Simulation summary

ordered W0.75Mo0.25Si2 (space group No. 10), aluminum on the silicon site (site 4 of 4), on 1 of 16 sublattice sites by GGA-PBE (remark: doubtful) => DOS within ~0.4 eV of EF 0.182 states/eV per atom
ZrSSe (space group No. 156) by LDA => calculated lowest direct band-gap energy E_dir 1.162 eV
Mo3ReS7Te (space group No. 156), neutral vacancy on the sulfur sublattice (site 5 of 7), supercell size: 36 atoms, reference: pure elements by PET-MAD-S 1.6 (machine-learned potential) (remark: doubtful: it includes the strain energy of another functional's geometry) => energy of formation 2.69 eV
chalcopyrite CuGaSe2 (space group I-42d), Ge substituting for Ga, 1 in 8 by MACE-MPA-0+D3(BJ) (machine-learned potential) => substitution energy 1.32 eV
BaPbN2C2S2Cl2 (space group No. 6) by LAK (remark: doubtful: it includes the strain energy of another functional's geometry) => BaNCSCl–PbNCSCl mixing energy (P21/m endmembers as reference) 8.142 meV per atom
Ni2InSb (100) surface (space group No. 31), d_slab = 3.8 Å by GGA-PBE => mean nearest-neighbour (NN) spacing 2.440 angstrom, distance between the top and bottom atomic planes of the slab 3.296 angstrom, shortest interatomic contact 2.360 angstrom
SrIn2As2 (11-20) surface (space group No. 194), d_slab = 6.5 Å by PET-OMAD-S (machine-learned potential) => surface formation energy 0.71 J/m²
NbOSe (space group No. 186) by LDA => enthalpy of formation -1.69 eV per atom
NaYS2 (space group No. 166), neutral vacancy on the yttrium sublattice, supercell size: 28 atoms, reference: pure elements by r²SCAN => energy of formation 10.70 eV
BaPt2S3 (space group No. 92), calcium on the barium site, on 1 of 4 sublattice sites by GGA-PBEsol (remark: doubtful: it includes the strain energy of another functional's geometry) => substitution energy 1.08 eV
In2GaB3N3P3 (space group No. 157) by r²SCAN => bulk modulus 148 GPa
fcc Au (311) surface, d_slab = 8.6 Å by GGA-PBE => calculated band-gap energy 0.00 eV; vs experimental value: bulk Au (Fm-3m): band gap 0 eV (a metal, no gap)
MnP, (100) surface slab, approximately 10 Å thick by r²SCAN => magnetic moment per atom 1.11 Bohr magnetons per atom
TaVNbWO8 (space group No. 44) by WC (remark: doubtful: it includes the strain energy of another functional's geometry) => enthalpy of formation -2.53 eV per atom
ordered CdS0.25Se0.25Te0.5 (space group No. 25) by LAK => hole effective mass mh* harmonically averaged over directions 0.271 m_e
TiNb4CN4 (space group No. 12), neutral carbon self-interstitial, 30-site supercell by GGA-PBE => DOS within ~0.4 eV of EF 0.378 states/eV per atom